First-principles data

CsRb<sub>2</sub>TlSe<sub>2</sub> (space group Pmn2<sub>1</sub>, #31) by r2SCAN+rVV10 → modulus of rigidity (G) 5 GPa, elastic modulus 13 GPa
Sr<sub>2</sub>CoOsO<sub>6</sub> (space group I4/m, #87) by DFT (r2SCAN) → ρ 7.14 g/cm^3, signed distance to the hull of all other phases (positive above) -25 meV per atom, E<sub>coh</sub> 5.45 eV/atom, electronic density of states at the Fermi level N(E<sub>F</sub>) 0.21 per eV per atom
β-MnS (space group F-43m) by DFT (PBE) → bulk modulus K 54 GPa [experimental value: MnS (Fm-3m): bulk modulus = 74 GPa (powder, X-ray diffraction in a diamond anvil cell)]
LuBS<sub>3</sub> (space group R-3c, #167), no spin by DFT (r2SCAN) → ΔH<sub>f</sub> -1.3 eV/atom
Ba<sub>2</sub>Cu<sub>2</sub>MnO<sub>2</sub>Te<sub>2</sub> (space group I4/mmm, #139) by DFT (r2SCAN) → highest magnetic moment on any atom 4.07 μB, spontaneous magnetization 0.00 T, ferromagnetic stabilization energy relative to the lowest competing magnetic order -42.5 meV per magnetic atom
Ta12Re4PdSe2 (space group I4/mmm) by DFT (r2SCAN) → ρ 15.86 g/cm^3, signed distance to the hull of all other phases (positive above) 86 meV per atom, E<sub>coh</sub> 7.47 eV/atom, electronic density of states at the Fermi level N(E<sub>F</sub>) 0.59 per eV per atom
LaFeSi2 (space group Cmcm) by DFT (r2SCAN) → mean atomic volume 19 Å³ per atom
Cs<sub>3</sub>SnTe (space group P6<sub>3</sub>/mmc, #194) by DFT (PBE) → highest magnetic moment on any atom 1.92 μB, spontaneous magnetization 0.00 T, ferromagnetic stabilization energy relative to the lowest competing magnetic order -31 meV per magnetic atom
AsTeCl (space group P63mc) by r2SCAN+D4, harmonic → r2SCAN wavenumber of the lowest Γ-point optical phonon (negative when imaginary) 24 cm-1, max. phonon frequency at q = 0 (r2SCAN, without NAC) 262 cm-1, minimum r2SCAN phonon frequency at cell-doubling zone-boundary points (negative if imaginary) 18 cm-1, r2SCAN most negative phonon frequency (0 if no imaginary modes) 0 cm-1, maximum phonon energy ħω_max (r²SCAN) 262 cm-1, mean phonon wavenumber at the r²SCAN level 122 cm-1
NiMnS<sub>2</sub> (space group I-42d, #122) by DFT (r2SCAN) → ρ 3.98 g/cm^3, signed distance to the hull of all other phases (positive above) 73 meV per atom, E<sub>coh</sub> 4.18 eV/atom, electronic density of states at the Fermi level N(E<sub>F</sub>) 0.60 per eV per atom
KTi2Se3 (space group P-3m1) by a learned potential, on a structure that the potential relaxed and DFT didn't → volume of the MLFF-optimized structure without DFT optimization 21.44 Å³ per atom, MLFF formation energy E<sub>form</sub> of the MLFF-optimised structure without DFT re-optimisation -1.263 eV/atom, energy relative to competing phases from a machine-learning potential, on a geometry optimized with the potential but not with DFT 97 meV per atom
CuNiO<sub>2</sub> (space group C2, #5) by r2SCAN+U → highest magnetic moment on any atom 1.64 μB, spontaneous magnetization 0.00 T
Cs<sub>2</sub>TaVBr<sub>6</sub> (space group P-3m1, #164) by r2SCAN+U+rVV10 → highest magnetic moment on any atom 2.42 μB, spontaneous magnetization 0.00 T
Ta<sub>4</sub>W<sub>3</sub>Os<sub>2</sub> (space group C2/m, #12) by DFT (PBE) → ρ 18.43 g/cm^3, signed distance to the hull of all other phases (positive above) 88 meV per atom, E<sub>coh</sub> 8.45 eV/atom, electronic density of states at the Fermi level N(E<sub>F</sub>) 0.54 per eV per atom
NiSbO<sub>4</sub> (space group Cmmm, #65) by DFT (r2SCAN) → net magnetic moment μ 0.2 μB per atom
Rb2Fe4Se3S3 (space group Pm) by r2SCAN+rVV10 → ΔH<sub>f</sub> -0.9 eV/atom